DFT results

[DFT-PBEsol] ordered KTa0.5Nb0.5O3 (R3m, no. 160): mean atomic volume = 12.7 Å³ per atom
[DFT-r2SCAN] ErS (Fm-3m), +2.4% uniaxial strain along [001] (remark: not the ground state; doubtful: the cells may be in different spin or electronic states, so their differences needn't come from the stated change): electronic DOS in a window of about ±0.2 eV centered on the Fermi energy = 1.721 states/eV per atom, average Fermi velocity = 1.431 10⁵ m/s, spin polarization near EF = -85.48 %, maximum local spin moment = 2.413 μB, strain energy per atom = -165.4 meV/atom, uniaxial stress (tension positive) = 2.980 GPa
[rev-vdW-DF2] ordered VSSe0.5Te0.5 (P3m1, no. 156): mean atomic volume = 19.8 Å³ per atom
[MACE-MPA-0 (machine-learned potential)] Ti2MoFe (P2/m, no. 10), uniaxially strained by +1% along [001]: mean atomic volume = 14.8 Å³ per atom
[DFT-PBE] B2 MgAg: mean atomic volume = 18.6 Å³ per atom [lab value: volume 16.85 Å³/atom (diffraction)]
[DFT-PBEsol] Sc2GaN3 (P-3m1, no. 164): mean atomic volume = 10.6 Å³ per atom
[DFT-PBEsol] Sn2SbBr (P-6m2, no. 187): mass density = 5.920 g/cc, average nearest-neighbour interatomic distance = 3.097 Å, unit-cell parameter a = 4.259 Å, c-axis lattice parameter = 7.839 Å, mean distance d_avg of the 6 nearest atoms from the Br site = 3.247 Å
[DFT-PBEsol] α-gallia, (0001) plane strained biaxially by +2%, remaining dimensions unchanged: strain energy per atom = 12.34 meV/atom, half-trace of the in-plane stress tensor (compression negative) = 10.18 GPa
[MACE-MPA-0 (machine-learned potential)] PbSi3Ge4 (P3m1): mean atomic volume = 24.1 Å³ per atom
[PET-OMat-S+D3(BJ) (machine-learned potential)] ordered AlSb0.75P0.25 (P-43m, no. 215): lowest zone-center optical phonon frequency (negative if imaginary) = 62.74 cm⁻¹
[DFT-PBE] Cs2SnI6 (cesium hexaiodostannate(IV)) (Fm-3m, no. 225): mean atomic volume = 48.5 Å³ per atom [lab value: volume 43.67 Å³/atom (293 K, diffraction)]
[DFT-PBEsol] ordered ZrPtS2Te1.5Se0.5, freestanding sheet: WF = 4.61 eV
[DFT-PBEsol] BaPbV2Se6 (P-6m2, no. 187), pressure: 6 GPa: magnetic moment per atom = 0.11 Bohr magnetons per atom
[DFT-PBEsol] gamma-TiAl (P4/mmm), +2% uniaxial strain along [100] (remark: without LO-TO splitting): highest phonon wavenumber at q = 0 (without LO–TO splitting) = 310 cm⁻¹
[DFT-PBE] Cr4Pd2B (Fd-3m, no. 227): mean atomic volume = 12.7 Å³ per atom
[HSE06@PBE] ordered Ga0.5Al0.5N (Cm, no. 8): calculated Eg = 4.03 eV